Calculated properties

Compound & Symmetry & System & Functional & Remark & Result & expt. \\
\hline
ordered In$_{0.25}$Ga$_{0.25}$Al$_{0.5}$Sb$_{0.5}$As$_{0.5}$ & #8 & - & DFT (r2SCAN) & - & V/N 27.3 Å³ per atom & - \\
LiAgGa2Te4 & I-4 & - & DFT (PBEsol) & - & elastic Debye temperature θ$_{D}$ 181.2 K & - \\
Ge1 O4 Sr2 & #40 & - & DFT (PBEsol) & - & formation enthalpy -2.54 eV per atom & - \\
Al8CuIr3 & P422 & - & DFT (PBEsol) & - & bulk modulus B$_{0}$ 128 GPa & - \\
Sr4O2IBr3 & Cm & - & DFT-LDA & doubtful: it includes the strain energy of another functional's geometry & formation enthalpy -2.67 eV per atom & - \\
Ca1 Sr2 Te3 & #164 & - & DFT (r2SCAN) & - & lowest optical phonon frequency at Γ (imaginary shown as negative) 65.35 1/cm; Tr(κ$_{L}$)/3 at room temperature 5.719 W/(m·K); in-plane (⊥ c) lattice thermal conductivity at room temperature 5.617 W/(m·K); κ$_{L}$ along the c axis at room temperature 5.923 W/(m·K); average lattice thermal conductivity of the isotopically pure crystal at room temperature 5.895 W/(m·K) & - \\
Cl6 Pd1 Ra1 & #166 & - & HLE17 & doubtful & CBM effective mass 0.67 m₀ & - \\
scheelite-type LuVO4 & I41/a & at 20 GPa & hybrid DFT (HSE06) & without LO-TO splitting & maximum zone-center phonon frequency (no LO-TO splitting) 930 1/cm & LuVO4 (I41/a) at ambient pressure: highest zone-centre phonon = 830 cm⁻¹ (Raman) \\
Ag2 C3 Cs2 Si1 & #25 & - & DFT (PBEsol) & doubtful: the cell and its end members may not have kept one structure & mixing enthalpy with respect to P42/mmc CsAgC$_{2}$ and P42/mmc CsAgSi$_{2}$ 134.5 meV per atom & - \\
F5 Hf1 In1 & #44 & - & hybrid DFT (HSE06) & - & calculated direct gap E$_{g}$,dir 4.737 eV & - \\
Hf4NiCu & P4/mmm & - & TPSS & - & density of states within about 0.2 eV of the Fermi energy 0.647 states/eV per atom & - \\
Na2GeBrCl3 & Amm2 & - & revTPSS & doubtful: the cell and its end members may not have kept one structure & mixing enthalpy with respect to Cmmm Na$_{2}$GeBr$_{4}$ and Cmmm Na$_{2}$GeCl$_{4}$ -4.489 meV per atom & - \\
TiSeHI & Cm & - & HSE06+D3 & - & calculated electronic band gap 1.54 eV & - \\
Ga2 P2 Sr1 & #166 & - & DFT (r2SCAN) & without LO-TO splitting & maximum zone-center phonon frequency (no LO-TO splitting) 317 1/cm & - \\
La10 N1 P1 & #10 & - & hybrid DFT (HSE06) & - & calculated electronic band gap 0.00 eV & - \\
Fe3 Ge2 Sn1 & #191 & uniaxially strained by -0.5% along [11$\bar{2}$0] & DFT (r2SCAN) & - & lowest optical phonon frequency at Γ (imaginary shown as negative) 68.12 1/cm & - \\
F1 H2 Mg1 Rb1 & #123 & - & SOGGA11 & - & static relative permittivity 15.4 & - \\
MgIn2O4 & Cmcm & - & DFT (PBEsol) & - & formation enthalpy -1.84 eV per atom & - \\
ScInNb2O8 & P2 & - & TASK & - & CBM effective mass 2.23 m₀ & - \\
ZnZr2Sn & I4/mmm & - & DFT (PBEsol) & - & density of states within about 0.2 eV of the Fermi energy 0.642 states/eV per atom; mean carrier speed at the Fermi energy 4.397 10⁵ m/s; Hill-averaged shear modulus G$_{H}$ 51.21 GPa; Young's modulus (Voigt–Reuss–Hill average) 133.2 GPa; elastic stiffness coefficient c$_{11}$ 146.2 GPa; elastic stiffness coefficient c$_{12}$ 94.70 GPa & - \\
Bi1 K2 Mg2 P1 & #99 & - & DFT (PBEsol) & - & formation enthalpy -0.54 eV per atom & - \\
Hf1 O8 Si1 Sn2 & #65 & - & PET-OMAD-S (machine-learned potential) & - & Hill-averaged shear modulus G$_{H}$ 105.0 GPa; Young's modulus (Voigt–Reuss–Hill average) 270.7 GPa; Poisson's ratio ν$_{H}$ in the Hill approximation 0.289; longitudinal sound velocity v$_{l}$ (polycrystalline) 7.027 km s⁻¹; transverse wave speed c$_{T}$ in a polycrystalline solid 3.828 km s⁻¹; elastic Debye temperature θ$_{D}$ 570.8 K & - \\
Co2 Ni1 Ru2 & #10 & - & DFT (r2SCAN) & doubtful & formation enthalpy 0.15 eV per atom & - \\
K1 N2 Ta1 & #122 & - & DFT (r2SCAN) & - & V/N 18.4 Å³ per atom & - \\